DFT-PBE predicts that a neutral Ta antisite on the vanadium site (Ta_V) in Ta₂VC₃ (#164) (24 atoms per supercell) has a DOS near E_F (about ±0.4 eV) of 0.389 states/eV per atom.

PBE+D3(BJ) predicts that a two-dimensional (2D) nanosheet of P₂Se₃ (#14) (2 monolayers) has a calculated smallest direct gap of 1.748 eV.

DFT-PBEsol predicts that PtPdTe4 (P21/c) has a shortest interatomic distance of 2.700 Å.

SevenNet-l3i5 (machine-learned potential) gives the (100) surface of GeSi2C2Sn (Imm2) (9.3 Å film) a specific surface energy of 1.3 J m⁻².

DFT-PBEsol predicts that the (0001) surface of TaGeSi (P3212) (11.1 Å film) has a DOS near E_F (about ±0.2 eV) of 0.684 states/eV per atom.

WC predicts that the (1 0 0) facet of Pt₂GaSb (#31) (7.6 Å thick layer) has a DOS near E_F (about ±0.2 eV) of 0.387 states/eV per atom.

vdW-DF gives a neutral Si vacancy defect (VSi) in CoNiSi₄ (#123) (24 atoms per supercell, pure elements as reference) (remark: doubtful: it includes the strain energy of another functional's geometry) a defect formation enthalpy ΔH_f of 1.1 eV.

PBE+D3(BJ) gives P substituting for S (site 1 of 5) in Hf3S5Se (P3m1) (1 in 20) a substitutional energy of 2.6 eV.

GW (G0W0@PBE) predicts that Al₂PAs (#156) has a calculated E_gap of 2.4 eV.

PET-OMat-S (machine-learned potential) gives PVO4 (I-4) an arithmetic mean of the Voigt and Reuss shear moduli of 8.78 GPa, a modulus of elasticity (Hill average) of 21.71 GPa, an elastic constant C11 of 35.87 GPa, an elastic constant C12 of -6.01 GPa, an elastic constant C13 of 9.45 GPa and an elastic constant C33 of 26.39 GPa.

MACE-MPA-0 (machine-learned potential) gives NaLiTaNbO6 (R3) a bulk modulus B_0 of 74 GPa.

LAK gives the (11-20) surface of GaAlNP (P3m1) (7.0 Å film) (remark: doubtful: it includes the strain energy of another functional's geometry) a specific surface energy of 0.5 J m⁻².

rev-vdW-DF2 gives BP (#194) a cell length a of 3.210 Å, a cell length c of 7.131 Å, a ρ_calc of 2.180 g/cm3, an average distance from each atom to its closest neighbor of 1.853 Å and an average interlayer spacing of 3.566 Å. Experimentally, BP (cubic, F-43m) has a density of 2.97 g/cm³ (theoretical density).

DFT-PBE gives a neutral Zr antisite on the Ti site (ZrTi) in ZrTiN₂ (#166) (28 atoms per supercell, pure elements as reference) a defect formation enthalpy ΔH_f of 0.1 eV.

MACE-MPA-0 (machine-learned potential) gives NbCu (#194) an average volume per atom of 17 A^3/atom.

DFT-PBE gives the (112̄0) facet of CuPt-ordered In₂SbAs (#160) (4.5 Å thick layer) a VBM depth below vacuum of 5.0 eV.

DFT-PBE predicts that the (112̄0) facet of Nb₄C₂PS (#187) (5.0 Å thick layer) has a specific surface energy of 2.0 J m⁻².

DFT-r2SCAN gives CdP₄ (#14) a calculated smallest direct gap of 0.585 eV. In the lab, it shows a band gap of 0.91 eV.

DFT-r2SCAN gives Hf₂Ti₂AuZn (#8) a DOS near E_F (about ±0.4 eV) of 0.603 states/eV per atom.

r2SCAN+rVV10 predicts that a neutral O interstitial defect (Oᵢ) in HfZr₂S₆ (#164) (36 atoms per supercell, pure elements as reference) (remark: doubtful: it includes the strain energy of another functional's geometry) has a defect formation enthalpy ΔH_f of -1.2 eV.

DFT (LDA) gives Sn2SiC (R3m) a cell length a of 3.836 Å, a cell length c of 19.34 Å, a ρ_calc of 5.607 g/cm3, an average distance from each atom to its closest neighbor of 2.134 Å and a shortest interatomic distance of 1.870 Å.

PBE+D3 gives the (110) surface of zinc-blende CdTe (F-43m) (11.5 Å film) a VBM depth below vacuum of 5.2 eV. Experimentally, it has an ionisation energy of 5.78 eV ((110) face, photothreshold).

DFT (LDA) predicts that SiGe (#25) has a cell length a of 3.907 Å, a unit-cell parameter b of 11.71 Å and a cell length c of 5.495 Å.

PBE+D3(BJ) predicts that the (1 1 0) facet of InP (12.6 Å thick layer) has an electron affinity χ of 4.2 eV. When it is measured, the electron affinity is 4.38 eV (single crystal, (110) face, photoelectric threshold minus gap).

DFT-PBEsol predicts that the (0 1 0) facet of ScVSi₂ (#26) (10.1 Å thick layer) has a vacuum work function of 3.6 eV.

DFT-PBE predicts that the (0 0 1) facet of NaTmO₂ (#141) (10.3 Å thick layer) has an electron affinity χ of 3.6 eV.

DFT (LDA) gives the (101̄0) facet of TiAlC₂ (#166) (4.4 Å thick layer) a vacuum work function of 4.0 eV.

rev-vdW-DF2 predicts that a neutral monovacancy (VC) (site 1 of 2) in graphite (C) (#194) (36 atoms per supercell) (remark: doubtful: the moment doesn't fit the electron count, so bands are partly filled on this k-mesh) has a M_tot per cell of 0.746 Bohr magnetons and a largest local magnetic moment (spin contribution) of 0.128 Bohr magnetons.

r2SCAN+rVV10 gives the (0 1 0) facet of MnP-type CoAs (7.0 Å thick layer) a total magnetic moment per atom of 0.2 Bohr magnetons per atom.

HSE06@PBE gives SrCaSi (#62) a calculated E_gap of 0.8 eV.

DFT (LDA) gives SnGeSb₄Te₄S₄ (#8) a ΔE_f of -0.2 eV atom⁻¹.

DFT-PBEsol predicts that the (110) surface of TiAuAg2 (P4/mmm) (7.1 Å film) has a DOS near E_F (about ±0.2 eV) of 0.852 states/eV per atom, a spin polarisation near the Fermi level of 43.87 % and a largest local magnetic moment (spin contribution) of 0.954 Bohr magnetons.